r2SCAN+rVV10 run on Bi5Ni2Ba12Te in Pm finished: heat of formation = -0.90 eV/atom
r2SCAN meta-GGA run on Cs5Nb12O32 in Cm finished: magnetic moment per atom = 0.00 μ_B/atom
OFR2 run on FeTc2 in I4/mmm finished: density = 10.46 g/cm³, DOS at EF = 0.90 per eV per atom
r2SCAN+rVV10 run on BiPtBa in F-43m finished: density = 9.68 g/cm³, decomposition energy (negative if stable) = 306 meV atom⁻¹, E_coh = 4.20 eV/atom, DOS at EF = 1.71 per eV per atom
r2SCAN meta-GGA run on cubic perovskite PaKO3 finished: calculated direct band gap = 3.68 eV
r2SCAN meta-GGA run on V3O7 in C2/m, along: 1 0 10 finished: ideal strength in tension = 2.8 GPa, elongation at peak tensile stress = 5 %
DFT (PBEsol) run on HfZn in Pm-3m, (310) surface finished: surface energy γ = 2.16 J/m²
r2SCAN+rVV10 run on Rb2GaSb2 in Pnma finished: heat of formation = -0.54 eV/atom
r2SCAN meta-GGA run on TaTiB3 in Cmcm, (111) slab finished: work function Φ = 4.27 eV
r2SCAN+rVV10 run on Sc20O19 in I4/m, (110) slab finished: surface energy γ = 1.59 J/m²
r2SCAN meta-GGA run on Mo2Cr3O12 in Pbcn finished: shear modulus μ = 44 GPa, Young modulus = 107 GPa
r2SCAN meta-GGA run on Zr8O3N2 in C2/m, (110) slab finished: surface energy γ = 1.85 J/m²
r2SCAN meta-GGA run on AlZr2Si3 in Amm2 finished: density = 4.76 g/cm³, decomposition energy (negative if stable) = 19 meV atom⁻¹, E_coh = 5.47 eV/atom, DOS at EF = 0.25 per eV per atom
r2SCAN meta-GGA run on Sc2HfNbC2N2 in Cmmm finished: volume per atom = 11.6 Å^3/atom
r2SCAN meta-GGA run on Ru6Ni28CoPr7 in P-6 finished: volume per atom = 14.6 Å^3/atom
HSE06 hybrid DFT run on Ti2TaNb2O19P3 in P1 finished: calculated electronic band gap = 3.68 eV
r2SCAN+U run on Ti6Fe6Zn11O32 in C2/m finished: maximum on-site magnetic moment = 4.00 μ_B, saturation magnetic polarisation Js = 0.00 T, min(E_non-FM) − EFM = -5 meV per magnetic atom
r2SCAN meta-GGA run on HgZn2Si3As6 in C2 finished: magnetic moment per atom = 0.00 μ_B/atom
DFT (PBEsol) run on LaNiC2 in Amm2, (100) surface, no spin finished: surface energy γ = 1.58 J/m²
r2SCAN meta-GGA run on AuPtMn in Imm2 finished: heat of formation = -0.42 eV/atom
r2SCAN, against HSE06's band edges run on ZnMgO2 in I41/amd, Cu incorporated on the Mg sublattice finished: donor depth below Ec = 2.61 eV, acceptor level position above Ev = 2.84 eV, Cu defect level depth (deepest level) = 1.14 eV
r2SCAN meta-GGA run on TiLuO3 in Cc, (010) slab finished: r2SCAN molecular adsorption energy of NH3 = -1.10 eV
HSE06 hybrid DFT run on Na2GeSe3 in P21/c finished: calculated direct band gap = 2.68 eV, calculated band gap including spin-orbit coupling = 2.62 eV [experiment: band gap 2.6 eV (absorption edge in optical transmission)]
r2SCAN meta-GGA run on MnFe6Co in R-3m, (11-20) surface finished: surface energy γ = 2.40 J/m²
HSE06 hybrid DFT run on ZnBa2TeO6 in R-3m finished: calculated electronic band gap = 3.98 eV [experiment: band gap 3.52 eV (12-layer polytype, powder, UV-visible absorption)]
r2SCAN meta-GGA run on PtNiMo2 in Pmma, (100) slab, spin polarisation off finished: work function Φ = 4.98 eV
r2SCAN+rVV10 run on In3AlP4 in P-43m finished: magnetic moment per atom = 0.00 μ_B/atom
r2SCAN meta-GGA run on RbHf6N8 in P2/m finished: heat of formation = -1.72 eV/atom
r2SCAN meta-GGA run on BaSiP2 in C2/c finished: density = 3.80 g/cm³, decomposition energy (negative if stable) = -16 meV atom⁻¹, E_coh = 4.25 eV/atom
r2SCAN meta-GGA run on B4O3N2 in P31m, (2-1-11) surface (remark: may be polar) finished: surface energy γ = 1.65 J/m²
DFT (PBEsol) run on Co2CrTiSi2 in Pmn21 finished: volume per atom = 12.0 Å^3/atom
r2SCAN meta-GGA run on Al14AuPt3Ti2 in P4mm finished: volume per atom = 16.7 Å^3/atom